Simulation summary

PBE0@PBE gives a sheet of Zr2Se3S an ionization energy of 6.46 eV. In the lab, unstrained ZrMo2O8 (C2/c) shows a volume of 13.00 Å³/atom (diffraction). DFT (PBE) predicts that beta-zirconium molybdate (biaxially strained by +3% in the (010) plane) has a volume of 13.7 Å³/atom. PET-OMAD-S (machine-learned potential) gives Lu2ScMg9 (P-3m1) a formation energy of 0.01 eV/atom. r2SCAN meta-GGA predicts that GeSiO4 (P321) has a lattice constant a of 5.105 Å, a lattice constant c of 8.888 Å, a density of 2.727 g/cm³, a mean distance to the nearest neighbour of 1.659 Å, a shortest distance from O to its first shell of neighbours of 1.604 Å and a longest distance from O to its first shell of neighbours of 1.743 Å. As measured, unstrained Al2SiO5 (Pnma) has a volume of 10.37 Å³/atom (diffraction). r2SCAN meta-GGA predicts that sillimanite (Al2SiO5) (Pnma, No. 62) (biaxially strained by +1.6% in the (100) plane) has a volume of 10.5 Å³/atom. MACE-MPA-0 (machine-learned potential) predicts that tetragonal ordered Mg0.5Zn0.5PbSb2 (I-4, No. 82) has an elastic constant C44 of 12.64 GPa. DFT (PBEsol) predicts that GeC3O8 (C2) has a volume of 8.8 Å³/atom. r2SCAN meta-GGA predicts that trigonal AlB5N6 (P31m, No. 157) (remark: doubtful: it includes the strain energy of another functional's geometry) has a formation energy of -1.26 eV/atom. DFT (PBEsol) predicts that GeBiSbSe4 (I-4m2) (at 4 GPa) has a lattice constant a of 5.600 Å, a lattice constant c of 11.01 Å, a density of 6.921 g/cm³, a mean distance to the nearest neighbour of 2.737 Å, a shortest distance from Sb to its first shell of neighbours of 2.802 Å and a longest distance from Sb to its first shell of neighbours of 2.838 Å. Experiment gives BaS2 (C2/c) an optical gap of 2.7 eV (give or take 0.1, taken as an indirect gap, at room temperature, from a Tauc plot of transmittance, on a polycrystalline film). revPBE+D3(BJ) predicts that monoclinic barium disulfide (C2/c, No. 15) (+3% equibiaxial strain in (001), other strain components zero) has a calculated band gap of 1.67 eV. DFT (PBEsol) gives tetragonal intermetallic NaGa4 (I4/mmm, No. 139) a calculated band gap of 0.00 eV. DFT (PBE) predicts that monoclinic ordered Zr0.5Hf0.5O2 (P2/c, No. 13) has a lowest optical phonon at the zone centre (negative if imaginary) of 111.0 cm⁻¹. Measurements on Mn (I-43m) find a volume of 12.21 Å³/atom (298 K, diffraction). MEAM (force field) predicts that cubic manganese (Fm-3m, No. 225) (fcc (A1) input geometry) has a volume of 12.5 Å³/atom. r²SCAN+D4 predicts that tetragonal intermetallic AgIn (P4/mmm, No. 123) (biaxially strained by +3.6% in the (001) plane) has a volume of 20.7 Å³/atom. PET-OMat-S (machine-learned potential) predicts that GdYPt2Pb2 (R3m) (remark: without LO-TO splitting) has a highest zone-center phonon frequency of 133 cm-1. PET-OMat-S (machine-learned potential) gives TiTaNb2N4 (P4/mmm) a volume of 10.7 Å³/atom. DFT (PBE) predicts that orthorhombic Ge2CO6 (C222, No. 21) has a volume of 13.5 Å³/atom. GFN1-xTB (tight binding) predicts that cubic In4As3N (P-43m, No. 215) has a volume of 24.6 Å³/atom. rev-vdW-DF2 gives Ge3Ga2Se6 (R3m) a density of states within about 0.4 eV of the Fermi level of 0.215 states/eV per atom. DFT (PBEsol) gives monoclinic intermetallic Co3Ni (P2/m, No. 10) a calculated band gap of 0.00 eV. PBE+D3(BJ) gives trigonal Bi5AsSe3Te3 (P3m1, No. 156) (biaxially strained by +1% in the (0001) plane) an energy relative to the unstrained cell of 1.248 meV/atom and a mean in-plane stress, positive in tension of 0.729 GPa. DFT (PBE) predicts that tetragonal lithium manganese arsenate (I-4, No. 82) has a formation energy of -1.57 eV/atom. DFT (PBE) gives trigonal HgSnNAs (P3m1, No. 156) (remark: doubtful) an elastic constant C44 of 11.49 GPa, a Poisson's ratio (Hill average) of 0.328, a longitudinal speed of sound in a polycrystal of 3.413 km/s, a transverse speed of sound in a polycrystal of 1.728 km/s and an elastic Debye temperature of 201.6 K. optB88-vdW gives rhombohedral InGaNSb (R3m, No. 160) a density of states within about 0.2 eV of the Fermi level of 0.223 states/eV per atom, a shear modulus (Hill average) of 21.66 GPa, a Young's modulus (Hill average) of 58.05 GPa, an elastic constant C11 of 93.61 GPa, an elastic constant C12 of 46.21 GPa and an elastic constant C13 of 39.04 GPa. DFT (PBEsol) gives monoclinic WSi3O8 (C2, No. 5) (uniaxial strain ε = +1% along [001]) an energy relative to the unstrained cell of 0.246 meV/atom and a uniaxial stress, positive in tension of 0.746 GPa. rev-vdW-DF2 predicts that orthorhombic ordered W0.5Mo0.5O3 (Pmc2_1, No. 26) (biaxially strained by +0.5% in the (001) plane) has a hole mass (harmonic mean over directions) of 1.761 m_e, an energy relative to the unstrained cell of 0.538 meV/atom and a mean in-plane stress, positive in tension of 1.457 GPa. DFT (PBEsol) predicts that hexagonal tantalum digermanide (P6_222, No. 180) (+1% strain along [0001], no Poisson relaxation) has a density of states within about 0.2 eV of the Fermi level of 0.379 states/eV per atom, an energy relative to the unstrained cell of 2.035 meV/atom and a uniaxial stress, positive in tension of 4.176 GPa. PET-OMat-S+D3(BJ) (machine-learned potential) predicts that Cd4Se3Te (P3m1) (+3% uniaxial strain along [0001], other dimensions held) has a lowest optical phonon at the zone centre (negative if imaginary) of 26.40 cm⁻¹. r2SCAN meta-GGA predicts that rhombohedral lanthanum lutetium aluminum oxide LaLuAl2O6 (R32, No. 155) (biaxially strained by -1.2% in the (0001) plane) has a mean electron effective mass of 1.36 m_e. PET-OMat-S (machine-learned potential) gives tetragonal SiPb (I-4m2, No. 119) a volume of 24.5 Å³/atom. DFT (PBE) predicts that SnGeN2 (Ima2) (+3% biaxial strain in the (010) plane) has a volume of 15.0 Å³/atom. DFT-LDA predicts that rhombohedral intermetallic NbW3 (R-3m, No. 166) has a density of states within about 0.4 eV of the Fermi level of 1.078 states/eV per atom.